{"compound": "radium sulfide RaS2", "space_group": "C2/c", "method": "DFT (PBEsol)", "Hill-averaged shear modulus GH [GPa]": 10.84, "E_Hill [GPa]": 29.56, "VRH Poisson's ratio": 0.364, "longitudinal sound velocity vl (polycrystalline) [km/s]": 3.100, "shear sound speed (polycrystalline) [km/s]": 1.434, "elastic-constant Debye temperature TD [K]": 154.0}
{"compound": "BiSeBr", "space_group": "P3m1", "system": "sheet, 1 layer", "method": "r2SCAN+D3(BJ)", "cleavage energy [J m⁻²]": 0.24}
{"compound": "BaMgS2O8", "space_group": "R-3", "system": "vanadium dopant on a sulfur site, 25% V", "method": "r2SCAN+D3(BJ)", "calculated widest band gap in the vicinity of the Fermi level [eV]": 3.794, "calculated occupied-unoccupied gap [eV]": 0.000}
{"compound": "palladium tin silicide Pd6Sn2Si", "space_group": "P-62m", "method": "PET-MAD-S 1.6 (machine-learned potential)", "lowest zone-centre optic mode frequency (negative when imaginary) [1/cm]": 77.12}
{"compound": "Ag3HfF7", "space_group": "Cm", "method": "DFT (PBEsol)", "Hill-averaged shear modulus GH [GPa]": 9.88, "E_Hill [GPa]": 27.37, "VRH Poisson's ratio": 0.385}
{"compound": "intermetallic Nb4W3", "space_group": "Fmmm", "method": "r2SCAN meta-GGA", "electronic density of states near the Fermi level (within about 0.4 eV) [states/eV per atom]": 0.796}
{"compound": "BaAlBO3F2", "space_group": "P-62c", "experiment": "optical gap = 7.52 eV (UV absorption edge)", "method": "HSE06 hybrid DFT", "calculated widest band gap in the vicinity of the Fermi level [eV]": 8.177, "calculated occupied-unoccupied gap [eV]": 8.177}
{"compound": "intermetallic V6W", "space_group": "P-1", "method": "PBEsol+DMFT", "largest lasting magnetic moment of any d shell in the paramagnetic regime [μ_B]": 0.327, "maximum short-time (τ = 0) d-shell moment [μ_B]": 1.905, "mass enhancement m*/m": 1.312}
{"compound": "ThIrBi", "space_group": "F-43m", "system": "(110) surface, 4.8 Å film", "method": "HSE06 hybrid DFT", "calculated E_gap [eV]": 0.73}
{"compound": "intermetallic MgAu2Bi", "space_group": "P4/mmm", "system": "(110) face, 12.1 Å film", "method": "PBEsol+D3", "remark": "doubtful", "electronic density of states near the Fermi level (within about 0.2 eV) [states/eV per atom]": 0.335}
{"compound": "Ti2RhPtAg2Al2", "space_group": "P-4m2", "method": "HISS+SOC", "electronic density of states near the Fermi level (within about 0.4 eV) [states/eV per atom]": 0.428}
{"compound": "zirconium tin sulfide ZrSnS4", "space_group": "Cm", "method": "rev-vdW-DF2", "electronic density of states near the Fermi level (within about 0.4 eV) [states/eV per atom]": 0.174, "energy of mixing ΔE_mix (reference states: SnS2 and ZrS2, both in space group P63mc) [meV atom⁻¹]": 67.71}